LaIn3 (No. 221) by HSE06+D3 → heat of formation -0.63 eV atom⁻¹; vs experiment: formation enthalpy -49.94 kcal/mol, or -0.5414 eV/atom (AuCu3 type, 298 K, DTA)
zincblende InP (No. 216), geometry: r2SCAN-rVV10 by QSGW → computed E_gap 1.62 eV; vs experiment: band gap 1.42 eV (zincblende, direct)
Ba4Au3Ge20 (No. 223) by BLYP → compressional wave velocity vp 3.26 km/s, shear sound velocity 1.59 km/s, Debye characteristic temperature 178 K; vs experiment: Debye temperature 249 K (type-I clathrate, calorimetric, heat capacity)
CaZnOS (P63mc), on the r2SCAN structure by GLLB-SC → computed E_gap 4.80 eV; vs experiment: band gap 3.7 eV (hexagonal)
TbScO3 (No. 62), with r2SCAN cell and atomic positions by HLE17 (remark: 4f levels left out) → computed minimum vertical gap between the valence and conduction bands 4.78 eV; vs experiment: TbScO3 (Pnma): band gap 5.61 eV (film, ellipsometry)
K2EuGeSe5 (P21/c) by PBEsol → volume 28.2 A^3/atom; vs experiment: volume 29.22 Å³/atom (167 K, diffraction)
tetragonal CsO2 (I4/mmm) by B3LYP → computed E_gap 2.48 eV
P-phase NaNbO3 (Pbcm), on the r2SCAN structure by evGW0 → computed minimum vertical gap between the valence and conduction bands 4.43 eV; vs experiment: smallest direct gap 4.45 eV (295 K, spectroscopic ellipsometry)